DFT results

Formula	Space group	System	Functional	Remark	Result	expt.
MnCo2Ni	I-4m2, tetragonal	-	r2SCAN	-	net magnetization 1.95 Bohr magnetons per atom	-
MoCo2Cu	I4/mmm	-	r2SCAN	doubtful: it includes the strain energy of another functional's geometry	heat of formation 0.20 eV atom⁻¹	-
ZnSe (zinc monoselenide)	P63mc, hexagonal	-	Stillinger-Weber (force field)	-	atomic volume 22.8 Å3/atom	ZnSe (F-43m): volume = 22.55 Å³/atom (diffraction)
La2Cu3AlSn4	P-4m2, tetragonal	-	PET-OMAD-S (machine-learned potential)	-	lowest ω_opt(Γ) (< 0 if imaginary) -51.02 cm-1	-
CoGe4	P3121	on the lattice of RuGe4	r2SCAN	-	average nearest-neighbour interatomic distance 2.480 Å; average Co-site bond length (8 nearest neighbors) 2.509 Å	-
WTiS4	Cm, monoclinic	-	r2SCAN+D3(BJ)	-	density ρ 5.426 g/cc; average nearest-neighbour interatomic distance 2.402 Å; lattice parameter a 12.24 Å; b lattice parameter 3.218 Å; lattice constant c 5.671 Å; ∠(a, c) of the conventional cell 99.44 degrees	-
MnFe3PdPt5	Pmm2, orthorhombic	-	BEEF-vdW	not the ground state	atomic volume 14.8 Å3/atom	-
SnPb2Se3	P-3m1, trigonal	-	PBEsol	-	elastic constant C44 49.09 GPa; Poisson's ratio ν_H in the Hill approximation 0.260; longitudinal sound velocity v_l (polycrystalline) 3.519 km s⁻¹; aggregate shear-wave velocity V_S 2.005 km s⁻¹; Debye temperature from elastic wave velocities 219.2 K	-
LaSmRh4Si4	Cmmm	+1% biaxial strain in the (010) plane	PBEsol	-	longest Rh bond length in the first coordination shell 2.404 Å; out-of-plane strain ε_⊥ for the (010) orientation -0.822 %	-
MgZrIrAl	F-43m	-	r2SCAN	-	conduction-band effective mass 1.25 m0	-
ordered CuGa0.5Al0.5TeSe	C2, monoclinic	-	r2SCAN	-	conduction-band effective mass 0.12 m0	-
Ba2IrO4	I4/mmm, tetragonal	-	SevenNet-l3i5 (machine-learned potential)	-	heat of formation -1.86 eV atom⁻¹	-